We ran PBEsol on MnAuCuAl (110) in F-43m (thickness t = 4.3 Å) and found that its surface energy per unit area is 1.42 J m-2.

When Hf2ZrC2N (10-10) in P-3m1 (thickness t = 8.4 Å) is calculated with HSE06, the DOS within ~0.2 eV of E_F is 0.403 states/eV per atom.

When Hg2Zn3Se4Te (010) in R3m (thickness t = 4.2 Å) is calculated with r²SCAN, the calculated minimum direct band gap is 1.949 eV.

We ran SevenNet-0 (machine-learned potential) on Zn substituting for Pt (site 1 of 4) in CoPt4Ni3Si8 in Pm (1 in 8) and found that its energy of substitution is 1.47 eV.

We ran r²SCAN on the Zr_Ti defect in TiTaGe in P31m (on 1 of 9 sublattice sites) and found that its energy of substitution is 0.67 eV.

When a (001) film of ZrIr2Si (about 10 Å thick (on the ordered crystal's own axes), with Ru for the outermost Ir) is calculated with r²SCAN, the DOS within ~0.2 eV of E_F is 0.709 states/eV per atom.

When the V_B^{×} defect in Y2Pt2Pd4B in I4/mmm (36-atom supercell) is calculated with HSE06, the DOS within ~0.4 eV of E_F is 0.188 states/eV per atom.

We ran HSE12s on Ba3YHf2O9 in P-3m1 and found that its modulus of rigidity (Hill average) is 82.85 GPa, its E_VRH is 209.6 GPa, its elastic stiffness c11 is 253.8 GPa, its elastic stiffness c12 is 89.49 GPa, its elastic stiffness c13 is 102.7 GPa and its elastic stiffness c33 is 239.6 GPa.

We ran PBEsol on GdCo3Ga2 in P6/mmm (remark: doubtful) and found that its DOS within ~0.4 eV of E_F is 0.997 states/eV per atom, its degree of spin polarisation around E_F is 29.63 % and its largest local spin magnetic moment μ_spin is 7.029 μ_B.

We ran HSE12s on MgZn2O3 (10-10) in P-3m1 (thickness t = 10.4 Å) (remark: doubtful: it includes the strain energy of another functional's geometry) and found that its surface energy per unit area is 2.57 J m-2.

When Ni2AuSn2 in P3m1 is calculated with LDA, the DOS within ~0.2 eV of E_F is 0.412 states/eV per atom.

When Zr4CuSe4S4 (001) in F-43m (thickness t = 10.4 Å) is calculated with r²SCAN, the avg. NN distance r_NN is 2.493 Å, the slab thickness d between the centres of the outermost atoms is 8.082 Å and the minimum nearest-neighbour distance is 2.324 Å.

We ran PBEsol on the Cu_i^{×} defect in BeZnSe2 in Cm (32-atom supercell) (remark: doubtful: the moment doesn't fit the electron count, so bands are partly filled on this k-mesh) and found that its total spin magnetic moment of the cell is 0.780 μ_B and its largest local spin magnetic moment μ_spin is 0.109 μ_B.

We ran AM05 on Ga4Ge2SeS in I-4 and found that its volume per atom is 22.9 Å3/atom.

We ran PBEsol on the V_Sc^{×} defect (12-fold site) in Mg3Sc4Rh in P4/mmm (32-atom supercell) (remark: doubtful) and found that its total spin magnetic moment of the cell is 0.427 μ_B.

We ran r²SCAN+D3(BJ) on BiSb3Se2Te4 in Pm and found that its excess enthalpy over a mechanical mixture of R-3m Sb2SeTe2 and R-3m Bi2SeTe2 is 2.141 meV atom⁻¹.

When the V_Br^{×} defect in Cs2InCrBr6 in Fm-3m (30-site supercell, all Δμ = 0 relative to the elemental phases) is calculated with r²SCAN+rVV10 (remark: not the ground state; doubtful: it includes the strain energy of another functional's geometry), the formation energy E_f is 2.12 eV.

We ran MACE-MPA-0 (machine-learned potential) on a neutral Pt vacancy (site 1 of 3) in V2Pt3Se5Te5 in P1 (30-atom cell, from the pure elements) (remark: doubtful: it includes the strain energy of another functional's geometry) and found that its formation energy E_f is 1.60 eV.

We ran Stillinger-Weber (force field) on Cd6ZnHgS6Te2 in P1 and found that its B_0 is 60 GPa.

We ran HSE06 on zircon-type ScVO4 in I41/amd and found that its calculated max. energy gap near E_F is 4.256 eV and its calculated energy gap between occupied and unoccupied states is 4.256 eV. Measurements on it find an optical gap of 3.49 eV (77 K, lowest band of the luminescence excitation spectrum).

We ran PET-OMat-S (machine-learned potential) on Ta6V7 in R-3m and found that its elastic stiffness c44 is 52.54 GPa, its Poisson's ratio from the Hill-averaged bulk and shear moduli is 0.368, its longitudinal sound speed in the polycrystalline material is 4.647 km s⁻¹, its v_t (polycrystal) is 2.123 km s⁻¹ and its Debye characteristic temperature from elastic data is 284.2 K.

When UNiO4 in Imma is calculated with TASK, the largest local spin magnetic moment μ_spin is 1.650 μ_B.

We ran r²SCAN on Mg2Zn2Se3Te in Cm and found that its a-axis length is 13.82 Å, its unit cell dimension b is 4.195 Å and its c-axis lattice parameter is 7.289 Å.

We ran HISS on a free-standing 2D crystal of B7N4P3 in Cm (2L) and found that its calculated minimum direct band gap is 2.208 eV.